Calculated properties

Crystal; Space group; Case; Theory; Remark; Result; expt.
Gd3Al3B2Si; #194; -; PBE+U; -; atomic volume 18.6 Å³ per atom; -
Y2Sc3N5; #166; -; PET-OMAD-S (machine-learned potential); -; "Voigt–Reuss–Hill shear modulus 139.8 GPa; VRH Young's modulus 334.2 GPa; c11 364.8 GPa; c12 94.48 GPa; c13 87.71 GPa; c33 374.1 GPa"; -
LaNi2P2; #139; -; PET-MAD-S 1.6 (machine-learned potential); doubtful: it relaxed to a cell whose proportions differ from the given one's by over 8%; lowest optical-branch frequency at the BZ center (negative for an imaginary mode) 112.8 cm-1; -
TiOs2; #194; -; LDA; -; computed band gap 0.00 eV; -
MgBeO2; P3m1; +1.5% uniaxial strain along [1-100]; SevenNet-0 (machine-learned potential); -; "total energy per atom referenced to zero strain 0.752 meV atom⁻¹; uniaxial tensile stress (negative in compression) 1.554 GPa"; -
α-GeTe; R3m; -; LDA; -; bulk modulus 48 GPa; bulk modulus 49.9 GPa
ordered W0.5Mo0.5STe; -; 2D sheet; GGA-PBE; -; "a 3.315 Å; lattice parameter b 5.982 Å; average nearest-neighbor distance ⟨dNN⟩ 2.534 Å; thickness excluding van der Waals radii 3.842 Å; shortest W nearest-neighbour distance 2.393 Å; longest W bond length in the first coordination shell 2.824 Å"; -
cubic BaTiO3; Pm-3m; -; GGA-PBE; -; atomic volume 13.0 Å³ per atom; volume 12.87 Å³/atom (diffraction)
InB3N3Sb; #25; 4 GPa; PBE+D3(BJ); -; atomic volume 16.3 Å³ per atom; -
alpha-Sn; -; -; GGA-PBEsol; -; atomic volume 34.7 Å³ per atom; volume 34.19 Å³/atom (diffraction)
PbGe5C2; #156; -; rev-vdW-DF2; -; atomic volume 18.0 Å³ per atom; -
ordered Cd0.5Zn0.5O; #156; (0001)-plane biaxial strain: +0.5%; r²SCAN; doubtful: it includes the strain energy of another functional's geometry; total energy per atom referenced to zero strain 2.697 meV atom⁻¹; -
WAl5; #182; +1.6% [0001] uniaxial strain; r²SCAN; -; "density of states within about 0.4 eV of the Fermi energy 0.172 states/eV per atom; total energy per atom referenced to zero strain 3.451 meV atom⁻¹; uniaxial tensile stress (negative in compression) 4.417 GPa"; -
FeB; #62; opposite spins on successive (010) layers; GGA-PBEsol; -; "density of states within about 0.2 eV of the Fermi energy 0.907 states/eV per atom; highest spin magnetic moment among all atomic sites 0.971 Bohr magnetons; energy relative to the ferromagnetically initialized state 59.11 meV per Fe atom"; FeB (Pnma): ordered moment 1.1 μB (for Fe, 4 K, magnetisation)
ordered CuGa0.5Al1.5; #47; -; PET-OMat-S (machine-learned potential); -; lowest optical-branch frequency at the BZ center (negative for an imaginary mode) -52.76 cm-1; -
CaMgF4; P4/mmm; -1% biaxial strain in the (100) plane; PBE0@PBE; -; computed band gap 9.20 eV; -